According to PBEsol, Cs2Mg2Br3I3 in Pm has a unit-cell edge length a of 7.830 angstrom, a lattice constant b of 6.707 angstrom, a c-axis lattice parameter of 7.870 angstrom and a conventional unit-cell parameter β of 118.8 degrees. According to PBE, Ba substituting for Rb in RbBr in Immm (under +3% of biaxial strain in the (110) plane, 1 in 16) has a substitution energy E_sub of 0.7 eV. In experiments on bulk W0.5Mo0.5Se2 (alloy, P63/mmc), the smallest direct gap is 1.56 eV (optical absorption at room temperature). According to HSE06@PBE, a free-standing 2D crystal of ordered W0.5Mo0.5Se2 in Pmmn (2 layers thick) has a theoretical minimum direct band gap of 1.804 eV. According to LDA, a free-standing 2D crystal of TiS3 in P21/m (2 layers thick) has a VBM depth below vacuum of 5.5 eV. According to PBE, IrMn3 (0001) in P63/mmc (d_slab = 8.1 Å) (remark: doubtful) has an average nearest-neighbor distance of 2.379 angstrom, a z_max − z_min of the slab's atomic positions of 6.063 angstrom and a min. internuclear distance of 2.334 angstrom. According to PBEsol, Sn substituting for Cd (site 2 of 3) in CdZnO2 in P3m1 (16.7% Sn) has a unit-cell edge length a of 3.366 angstrom, a c-axis lattice parameter of 17.10 angstrom, an average nearest-neighbor distance at the 4-coordinate dopant site of 2.295 angstrom and a relative change in volume per atom of 1.082 %. Measurements on ZrO2 (P42/nmc) find a band gap of 5.78 eV (tetragonal, direct). According to PBE0@PBE, ZrO2 in P42/nmc has a theoretical VBM–CBM gap of 6.8 eV. At the PBEsol level, a neutral V vacancy in corundum V2O3 in R-3c (40-atom cell, O-rich) shows a defect formation energy of -3.7 eV.